| Compound | Space group | experimental value | Method | Remark | Computed E_gap [eV] |
|---|---|---|---|---|---|
| BaAu2GeSe2S2 | C2, #5 | - | HSE | - | 1.39 |
| HgN2F2 | C2/m, #12 | - | HSE | - | 3.88 |
| Cs2SrCu2I6 | C2/m, #12 | - | r2SCAN+rVV10 | - | 2.38 |
| Lu3PO3 | C2/m, #12 | - | r²SCAN | - | 1.57 |
| CaMoO4 | C2/m, #12 | CaMoO4 (I41/a): band gap = 3.87 eV (powder, optical band gap) | HSE | - | 5.52 |
| Hf(Se2O5)(SeO4) | Cc, #9 | - | HSE | - | 5.43 |
| CaCdFeF6 | P42nm, #102 | - | HSE | - | 2.67 |
| RbGdSiSe4 | P21 | - | HSE | - | 3.10 |
| TlCoPaSe3 | Cmcm | - | HSE | - | 1.25 |
| RbNiInCl6 | P312, #149 | - | HSE | - | 4.65 |
| KHoBeF6 | P21/m, #11 | - | r²SCAN | 4f levels left out | 8.44 |
| BaAsS2 | P21/c | - | HSE | - | 2.00 |